Computed values

| Compound | Symmetry | Case | Theory | Result | measured |
|---|---|---|---|---|---|
| MgGeN2 | P3m1 | - | PBE0 | calculated smallest direct gap 2.180 eV | MgGeN2 (Pna21): band gap = 4.28 eV (film, optical transmittance) |
| Ca3BSbO3 | P63/mmc | - | DFT (LDA) | calculated smallest direct gap 2.269 eV | - |
| ordered Si0.1Ge0.9 | I-4m2 | ε_[110] = -1.6%, uniaxial | DFT-r2SCAN | calculated smallest direct gap 0.604 eV | - |
| Fr2KYCl6 | Fm-3m | - | DFT-HSE06 | calculated smallest direct gap 6.313 eV | - |
| In2ScYN4 | Cm | - | HSE03 | calculated smallest direct gap 2.113 eV | - |
| IrCaCsH6 | F-43m | - | r2SCAN+SOC | calculated smallest direct gap 3.021 eV | - |
| cinnabar (HgS) | P3221 | -1.5% biaxial strain in the (10-10) plane | HSE06+D3(BJ) | calculated smallest direct gap 2.257 eV | unstrained HgS (P3221): band gap = 2.0 eV |
| CsO4I | F-43m | - | DFT-HSE06 | calculated smallest direct gap 4.771 eV | - |
| TiSi2O6 | P-31m | - | DFT-HSE06 | calculated smallest direct gap 4.112 eV | - |
| InRbS2 | I-4m2 | using the KInS2 cell parameters | DFT-HSE06 | calculated smallest direct gap 2.959 eV | - |
| ordered In0.75Ga0.25P0.75Sb0.25 | R3m | ε_[1-100] = -3%, uniaxial | PBE0 | calculated smallest direct gap 1.221 eV; energy relative to the unstrained cell 7.303 meV/atom; uniaxial stress, positive in tension -2.911 GPa | - |
| ScInS3 | Cmc21 | - | DD-r2SCANH | calculated smallest direct gap 3.156 eV | - |
| Cu2ZnSnSe4 | I-42m | - | mBJ | calculated smallest direct gap 0.212 eV | Cu2ZnSnSe4 (kesterite, I-4): band gap = 1.0 eV (approximate value) |
| CdP2 | Pna21 | -1.2% biaxial strain parallel to (001) | DFT-r2SCAN | calculated smallest direct gap 1.870 eV | unstrained CdP2 (P43212): band gap = 2.02 eV (single crystal, 293 K) |
| Ba2CaTe3 | P-3m1 | - | DFT-PBEsol | calculated smallest direct gap 1.922 eV | - |
| LiI | P-3m1 | +1% uniaxial deformation along [1-100], cell otherwise fixed | r2SCAN+D3(BJ) | calculated smallest direct gap 4.793 eV | unstrained LiI (rock salt, Fm-3m): band gap = 6.1 eV (mostly low-temperature values) |
| ordered ZnSe0.5Te0.5 | P3m1 | P = 1 GPa | RS-DDH | calculated smallest direct gap 1.507 eV | ZnSe0.5Te0.5 (alloy, F-43m) at ambient pressure: band gap = 2.3 eV |
| CuAuCs4As2 | C2/m | P = 6 GPa | DFT-r2SCAN | calculated smallest direct gap 1.014 eV | - |
| ordered AgBr0.25Cl0.75 | Amm2 | - | DFT-HSE06 | calculated smallest direct gap 2.407 eV | - |
| beta-cristobalite-type GeO2 | I-42d | +3% biaxial strain parallel to (001) | evGW@r2SCAN | calculated smallest direct gap 8.135 eV | unstrained GeO2 (rutile, P42/mnm): band gap = 4.68 eV (10 K, optical absorption) |
| ordered Ga0.2Al0.8N | Imm2 | ε_[100] = -0.5%, uniaxial | WC | calculated smallest direct gap 3.091 eV | - |
| Pb2GaNbO6 | P4/mmm | - | DFT-HSE06 | calculated smallest direct gap 2.186 eV; hole mass (harmonic mean over directions) 0.484 m_e | - |
| InAl4PAs4 | R3m | - | DFT-HSE06 | calculated smallest direct gap 1.901 eV | - |
| ordered In0.4Al0.6As0.6P0.4 | R3m | - | DFT-HSE06 | calculated smallest direct gap 2.155 eV; hole mass (harmonic mean over directions) 0.246 m_e | - |